DFT results

1. ordered Cs2CdBr1.5Cl2.5 (#6): r2SCAN+rVV10 volume 36.5 A^3/atom
2. KCuBr2 (#205), spin polarization neglected: r2SCAN volume 33.1 A^3/atom
3. NaRh2O3(OH) (#11): r2SCAN volume 10.0 A^3/atom
4. B6Sb (#221): PBE volume 10.6 A^3/atom
5. LiSrP (#187): HSE06 volume 22.3 A^3/atom
6. Eu6In2HCl (#225): r2SCAN volume 29.5 A^3/atom
7. CaMn3Ru3P4 (#187): r2SCAN volume 14.2 A^3/atom
8. EuSiF6 (R-3): r2SCAN volume 13.6 A^3/atom
9. Eu3Br5Cl (#44): r2SCAN+rVV10 volume 31.5 A^3/atom
10. Hf2MoHg (#225), spin polarization neglected: r2SCAN volume 19.4 A^3/atom
11. Rb3CrO4 (#121): PBE volume 21.6 A^3/atom
12. BaUO4 (I41/a): r2SCAN volume 15.7 A^3/atom
13. Fe3GaAs (#187): PBE volume 13.8 A^3/atom
14. CaRu2P2 (#139): r2SCAN+rVV10 volume 15.9 A^3/atom
15. Ni3Os2Ir4 (#123): r2SCAN volume 13.0 A^3/atom
16. CsCu3O2 (P-3m1): HSE06 volume 22.6 A^3/atom [lab value: volume = 21.65 Å³/atom (diffraction)]
17. NaMgH3 (sodium magnesium hydride) (#167): r2SCAN volume 11.0 A^3/atom [lab value: NaMgH3 (Pnma): volume = 11.39 Å³/atom (diffraction)]
18. KBeAsO4 (#173): r2SCAN volume 13.4 A^3/atom
19. Ca2YN2 (#194): r2SCAN volume 20.1 A^3/atom
20. CuBr3 (#152): rev-vdW-DF2 volume 27.6 A^3/atom
21. SOBr2 (Pca21): r2SCAN+D4 volume 27.3 A^3/atom
22. Ti7O9 (#12): r2SCAN volume 10.2 A^3/atom
23. HoPd2Ge (#62): PBE volume 18.4 A^3/atom
24. LaLuS3 (Cmcm): r2SCAN volume 23.6 A^3/atom
25. La2IrSi (#38): r2SCAN volume 25.3 A^3/atom
26. TlSe-type KInS2: r2SCAN+rVV10 volume 24.8 A^3/atom [lab value: KInS2 (C2/c): volume = 27.91 Å³/atom (diffraction)]
27. Re3GeAs6 (R-3m): r2SCAN volume 16.8 A^3/atom
28. LaIrSb (P4/nmm), no spin: PBE volume 24.5 A^3/atom
29. CoF4 (cobalt(IV) fluoride) (#148): r2SCAN+U volume 13.0 A^3/atom
30. ScVCl2F4 (#1): r2SCAN+U volume 16.2 A^3/atom
31. low-temperature Ni3Sn2: r2SCAN volume 14.8 A^3/atom
32. Co3N (tricobalt nitride) (#182): r2SCAN volume 9.7 A^3/atom